crystal	space group	case	theory	remark	result	measured
tetragonal Hf₂Fe₂Zn	P4/mbm, no. 127	-	DFT (r2SCAN)	-	N(E) within ~0.4 eV of EF 0.812 states/eV per atom; near-EF spin polarization -9.43 %; maximum site-projected spin moment 2.250 μB	-
hexagonal Ni₃InSn₂	P6/mmm, no. 191	neutral In-site vacancy (V_In), supercell of 36 atoms	r2SCAN+SOC	-	N(E) within ~0.4 eV of EF 0.465 states/eV per atom	-
cubic silver tetracyanoborate (AgBC₄N₄)	P-43m, no. 215	B-site Sb (Sb_B), 1 of 4 replaced	PBE0	-	calculated widest band gap in the vicinity of the Fermi level 5.269 eV; calculated E_LUMO − E_HOMO 5.269 eV	-
SrCuS2	Cmcm	(001) surface, 4.5 Å film	PBEsol+DMFT	-	maximum long-time d-shell magnetic moment in the paramagnetic phase 0.000 μB; largest equal-time local magnetic moment of any d shell 0.491 μB	-
MgCd2S2Te	P3m1	(11-20) surface, 10.6 Å film	DFT-PBEsol	-	E_surf 0.32 J/m^2	-
orthorhombic CaBi₂O₄	Fdd2, no. 43	-	DFT-PBEsol	-	min. optical phonon freq. at Γ (imag. as negative) 43.98 cm^-1	-
monoclinic EuGa	C2/m, no. 12	-	PET-OMat-S (machine-learned potential)	-	mean atomic volume 26.0 A^3/atom	EuGa (P-1): volume 27.53 Å³/atom (diffraction)
Y8Ge5S	I-4	neutral Ge vacancy (site 2 of 2), 28-atom cell, from the pure elements	DFT (r2SCAN)	-	formation enthalpy 3.26 eV	-
chalcopyrite-type zinc germanium phosphide	-	Ge-site Au (Au_Ge), 1 of 8 replaced	rev-vdW-DF2	doubtful: it includes the strain energy of another functional's geometry	substitutional energy 1.74 eV	-
orthorhombic Ni₃Cu	Imm2, no. 44	(100) surface plane, 3.7 Å slab	DFT-PBEsol	-	net spin moment 0.50 μ_B/atom	-
tetragonal ScHf₂NbO₈	I-4, no. 82	neutral O-site vacancy (V_O) (3-fold site), supercell of 24 atoms	DFT-PBEsol	-	total spin moment per cell 2 μB; maximum site-projected spin moment 0.786 μB	-
1T-niobium disulfide	P-3m1, no. 164	Nb-site Li (Li_Nb), 1 of 9 replaced	r2SCAN+D3(BJ)	-	a-axis lattice constant 3.417 Å; lattice parameter c 5.801 Å; mean dopant-site bond length (CN = 6) 2.518 Å; ΔV_atom/V_atom 1.518 %	-
cubic Sc₄Ge₃	I-43d, no. 220	Ge-site Si (Si_Ge), 1 of 12 replaced	TM	doubtful: it includes the strain energy of another functional's geometry	substitutional energy 0.28 eV	-
trigonal Sr₆Pt₂Au	P-31m, no. 162	(11-20) surface plane, 11.1 Å slab	r2SCAN+SOC	-	calculated Eg 0.00 eV	-
trigonal CaPdSeO₆	P312, no. 149	(11-20) surface plane, 7.5 Å slab	DFT-PBEsol	-	E_surf 1.39 J/m^2	-
Nb3S4	P63/m	O substituting for S (6-fold site), 1 in 16	DFT (r2SCAN)	-	a-axis lattice constant 9.610 Å; lattice parameter c 3.328 Å; mean dopant-site bond length (CN = 6) 2.484 Å; ΔV_atom/V_atom -2.411 %	-